First-principles data

AlBa2SbTe5 (space group Pnma) by r2SCAN+rVV10 (remark: without LO-TO splitting) → highest optical phonon frequency at Γ 333 1/cm
Hf4Cr3Ag2Si3O24 (space group P1) by DFT-r2SCAN (remark: without LO-TO splitting) → highest optical phonon frequency at Γ 1109 1/cm
Al2O3 (space group C2/m) by DFT-r2SCAN (remark: without LO-TO splitting) → highest optical phonon frequency at Γ 951 1/cm; vs measured: Al2O3 (corundum, R-3c): highest zone-centre phonon 751 cm⁻¹ (ceramic, Raman backscattering)
Zr3GeO8 (space group I-42m) by DFT-r2SCAN (remark: without LO-TO splitting) → highest optical phonon frequency at Γ 763 1/cm
Li2O (space group I41/amd) by DFT-r2SCAN (remark: without LO-TO splitting) → highest optical phonon frequency at Γ 680 1/cm; vs measured: Li2O (antifluorite, Fm-3m): highest zone-centre phonon 520 cm⁻¹ (powder, Raman spectroscopy)
CdK2GeSe2S2 (space group Fmm2) by r2SCANh (remark: without LO-TO splitting) → highest optical phonon frequency at Γ 371 1/cm
ReCs3O5 (space group P2_12_12_1) by r2SCAN0 (remark: without LO-TO splitting) → highest optical phonon frequency at Γ 921 1/cm
TiMgAs2O6 (space group P3m1) by DFT-r2SCAN (remark: without LO-TO splitting) → highest optical phonon frequency at Γ 842 1/cm